Q: What does PBE+D3(BJ) give for ordered In0.25Ga0.75P(010) [Cm] (slab thickness = 5.9 Å)?
A: The calculated smallest direct gap is 0.690 eV.

Task: estimate the hybrid DFT (HSE06) result for a sheet of In6TeSe2S3 [Cm] (2 layers).
Answer: calculated smallest direct gap 1.863 eV

Q: What does PBE+U+D3(BJ) give for the (100) surface of Cu3In2AlO6 [C2/m] (7.0 Å film)?
A: The calculated smallest direct gap is 0.213 eV.

Task: estimate the HSE06+D3(BJ) result for a film with its surfaces parallel to the (110) planes of ZnS (zinc monosulfide) (approximately 10 Å thick).
Answer: calculated smallest direct gap 3.661 eV

Q: What does HSE06@PBE give for the (100) face of Li2CaGeO4 (lithium calcium germanate) [I-42m] (slab thickness = 7.7 Å)?
A: The calculated smallest direct gap is 5.172 eV.

Task: estimate the HSE06@PBE result for GaAlO3(11-20) [R3c] (slab thickness = 9.8 Å).
Answer: calculated smallest direct gap 3.994 eV
In experiments on GaAlO3 (alloy, R-3c), the band gap is 6.45 eV (film, XPS energy-loss onset).

Task: estimate the DFT (r2SCAN) result for the (11-20) surface of Al2CS [R3m] (6.9 Å film).
Answer: calculated smallest direct gap 1.502 eV

Task: estimate the RPBE result for the (110) surface of anatase TiO2 [I41/amd] (6.7 Å film).
Answer: calculated smallest direct gap 2.289 eV
Measurements on bulk TiO2 (anatase, I41/amd) find a smallest direct gap of 3.5 eV.

Q: What does HSE06@PBE give for ordered Ga0.5Al0.5N(11-20) [R3m] (slab thickness = 6.3 Å)?
A: The calculated smallest direct gap is 3.288 eV.

Task: estimate the DFT-PBE result for BN (boron nitride) [P-6m2].
Answer: calculated smallest direct gap 4.421 eV
Measurements on BN (hexagonal (layered), P63/mmc) find a smallest direct gap of 6.42 eV (film, 300 K, photocurrent excitation spectroscopy).

Q: What does DFT-PBEsol give for ordered Sn0.5Si0.5C [R3m]?
A: The calculated smallest direct gap is 2.121 eV.

Q: What does DFT-PBEsol give for wurtzite cadmium(II) telluride [P6_3mc]?
A: The calculated smallest direct gap is 0.715 eV.
In experiments on CdTe (P63mc), the band gap is 1.47 eV (film, UV-Vis absorption).

Q: What does DFT-PBE give for the (110) surface of RbKCl2 [P4/mmm] (12.5 Å film)?
A: The calculated smallest direct gap is 5.113 eV.

Q: What does PBE0@PBE give for a sheet of HfZrS4 [C2/m] (2 layers)?
A: The calculated smallest direct gap is 2.666 eV.

Q: What does HSE06@PBE give for a 2D slab of WMo2S6 [Cm] (2L)?
A: The calculated smallest direct gap is 2.204 eV.

Task: estimate the HSE06@PBE result for ZrSi3O8(100) [Cmmm] (slab thickness = 9.1 Å).
Answer: calculated smallest direct gap 3.915 eV

Q: What does HSE06@PBE give for the (110) face of orthorhombic tridymite (silicon(IV) oxide) [C222_1] (slab thickness = 13.1 Å)?
A: The calculated smallest direct gap is 3.950 eV.
Experimentally, bulk SiO2 (P42/mnm) has an optical gap of 8.75 eV (single crystal, 290 K, optical absorption threshold).

Task: estimate the HSE06@PBE result for wurtzite carborundum(10-10) (H-terminated 13.4 Å slab).
Answer: calculated smallest direct gap 3.943 eV
In experiments on bulk SiC (cubic, F-43m), the smallest direct gap is 6.0 eV (300 K).

Task: estimate the DFT-PBEsol result for YSc2In3N6(100) [C2/m] (slab thickness = 9.8 Å) (remark: doubtful: the gap is so narrow that the bands may be crossed or inverted).
Answer: calculated smallest direct gap 0.068 eV

Task: estimate the DFT (LDA) result for a 2D slab of ordered In0.5Ga0.5S0.5Se0.5 [R3m] (thickness 1 layer).
Answer: calculated smallest direct gap 1.893 eV

Task: estimate the PBE+D3(BJ) result for a 2D slab of BiSbS3 [Cm] (thickness 1 layer).
Answer: calculated smallest direct gap 1.410 eV

Task: estimate the HSE06@PBE result for ordered Cs0.5Rb0.5F(11-20) [R-3m] (slab thickness = 8.4 Å).
Answer: calculated smallest direct gap 6.200 eV

Task: estimate the DFT-PBE result for the (010) surface of KHS [P21/m] (12.2 Å film).
Answer: calculated smallest direct gap 3.133 eV

Task: estimate the hybrid DFT (HSE06) result for a 2D slab of HfSnS2Se2 [Pm] (thickness 1 layer).
Answer: calculated smallest direct gap 1.112 eV

Q: What does DFT (LDA) give for a 2D slab of MoSeTe [R3m] (3L) (remark: doubtful: the gap is so narrow that the bands may be crossed or inverted)?
A: The calculated smallest direct gap is 0.191 eV.

Task: estimate the HSE06@PBE result for antifluorite disodium selenide(110) [Fm-3m] (slab thickness = 14.5 Å).
Answer: calculated smallest direct gap 2.933 eV

Q: What does HSE06@PBE give for ordered Cd0.5Zn0.5Te(11-20) [R3m] (slab thickness = 9.0 Å)?
A: The calculated smallest direct gap is 2.202 eV.

Q: What does r2SCAN+D3(BJ)-ATM give for ordered CuAl0.5Ga0.5O2(11-20) [P-3m1] (slab thickness = 4.4 Å)?
A: The calculated smallest direct gap is 1.139 eV.

Task: estimate the DFT-PBE result for ordered GaAs0.2Sb0.8(100) [Imm2] (slab thickness = 4.3 Å).
Answer: calculated smallest direct gap 1.318 eV
Measurements on bulk GaAs0.2Sb0.8 (alloy, F-43m) find a band gap of 0.68 eV (polycrystal, 300 K, optical).

Task: estimate the HSE06@PBE result for ordered Sn0.5Si0.5O2(110) [I4_1/amd] (slab thickness = 9.3 Å).
Answer: calculated smallest direct gap 3.396 eV

Task: estimate the HSE06@PBE result for CsBiF6 (caesium hexafluorobismuthate) [R-3].
Answer: calculated smallest direct gap 5.454 eV

Task: estimate the HSEsol result for a 2D slab of 2H-stannic sulfide [P-3m1] (4L).
Answer: calculated smallest direct gap 2.464 eV
Measurements on bulk SnS2 (P-3m1) find a smallest direct gap of 2.88 eV (optical measurement).